Computed values

Formula, Space group, System, Theory, Average volume per atom [Å^3/atom], measured
orthorhombic Au3TaS2Te2, Cmm2, "biaxial ε_∥ = -2.4%, (010) plane", DFT (LDA), 25.6, -
trigonal GaAl2N3, P3m1, -, PET-MAD-S 1.6 (machine-learned potential), 10.7, -
rhombohedral CdHgSSe, R3m, +1.6% axial strain in the [0001] direction, DFT (PBEsol), 27.0, -
tetragonal CdHgSe2, P-4m2, -, DFT (LDA), 27.5, -
cubic Laves phase LaAl2, -, -, DFT (r2SCAN), 22.4, -
rock-salt YSb, Fm-3m, -, DFT (r2SCAN), 29.9, volume = 29.28 Å³/atom (diffraction)
wurtzite SiGe, P63mc, -, SevenNet-0 (machine-learned potential), 22.1, -
ZnSnO3, R3c, +2% biaxial strain in the (0001) plane, rigid-ion Morse (force field), 11.3, -